First-principles data

1. HfTaPt4 (Pmmm): rev-vdW-DF2 (remark: doubtful: it includes the strain energy of another functional's geometry) formation energy from the elements -0.9 eV per atom
2. CsRbK$_2$Cl$_4$ (P2/m, no. 10): DFT (PBEsol) formation energy from the elements -2.0 eV per atom
3. HfV3C2N2 (P3m1): SCAN (remark: doubtful: it includes the strain energy of another functional's geometry) formation energy from the elements -0.7 eV per atom
4. Cu$_2$GeS$_3$ (Cmc2$_1$, no. 36): DFT-LDA (remark: doubtful: it includes the strain energy of another functional's geometry) formation energy from the elements -0.4 eV per atom; vs experimental value: Cu2GeS3 (Cc): formation enthalpy = -213.7 kJ/mol (298 K, EMF with Cu4RbCl3I2 solid electrolyte)
5. MoAg8 (I4/mmm): optB88-vdW (remark: doubtful: it includes the strain energy of another functional's geometry) formation energy from the elements 0.3 eV per atom
6. Zr$_3$Ir$_2$RhAl$_3$ (P$\bar{6}$2m, no. 189): TM formation energy from the elements -0.9 eV per atom
7. BaBeSi (Pnma, no. 62): r2SCAN meta-GGA formation energy from the elements -0.3 eV per atom
8. InGaTe$_2$ (P3m1, no. 156): DFT-LDA formation energy from the elements -0.3 eV per atom
9. CaSiN$_2$ (Cmce, no. 64): LAK (remark: doubtful: it includes the strain energy of another functional's geometry) formation energy from the elements -1.4 eV per atom
10. PbSnS2 (Pmc21): r2SCAN+rVV10 formation energy from the elements -0.7 eV per atom
11. CuGeAsTe (R3m, no. 160): vdW-DF3-opt2 formation energy from the elements 0.0 eV per atom
12. Y$_2$Ru$_3$Ni (R$\bar{3}$m, no. 166): HSE06 hybrid DFT (remark: doubtful: it includes the strain energy of another functional's geometry) formation energy from the elements -0.4 eV per atom